Task: estimate the DFT-PBEsol result for In2Al2AsSb3 [No. 156].
Answer: atomic volume 30.2 Å³ per atom

Task: estimate the MACE-MPA-0+D3(BJ) (machine-learned potential) result for Y3Sc2InN6 [No. 12] (+3.6% [010] uniaxial strain).
Answer: atomic volume 13.4 Å³ per atom

Q: What does DFT-r2SCAN give for Cd3SnSeTe3 [R3m]?
A: The atomic volume is 35.7 Å³ per atom.

Q: What does r²SCAN+rVV10 give for BaSrCd4N4 [No. 12]?
A: The atomic volume is 17.0 Å³ per atom.

Q: What does DFT-r2SCAN give for MgCd3Se2Te2 [Amm2]?
A: The atomic volume is 31.4 Å³ per atom.

Q: What does PET-OMat-S+D3(BJ) (machine-learned potential) give for Mg2CdZnSe4 [P-4m2]?
A: The atomic volume is 25.7 Å³ per atom.

Task: estimate the PET-OMat-S (machine-learned potential) result for NbMoAl10 [No. 149].
Answer: atomic volume 15.8 Å³ per atom

Q: What does DFT-HSE06 give for La2Sc3P4As [No. 44] (under biaxial strain of +0.8% in the (010) plane)?
A: The atomic volume is 23.0 Å³ per atom.

Task: estimate the DFT-PBEsol result for Ca2PdPt [No. 225].
Answer: atomic volume 20.4 Å³ per atom

Q: What does DFT-PBEsol give for MgNb2O6 [C2/m]?
A: The atomic volume is 12.3 Å³ per atom.
When MgNb2O6 (Pbcn) is measured, the volume is 11.31 Å³/atom (diffraction).

Q: What does DFT (LDA) give for aluminum telluride (Al2Te3) [No. 44]?
A: The atomic volume is 30.2 Å³ per atom.

Q: What does DFT-r2SCAN give for CdPbF6 [No. 148] (remark: doubtful: two programs disagree under PBEsol)?
A: The atomic volume is 15.6 Å³ per atom.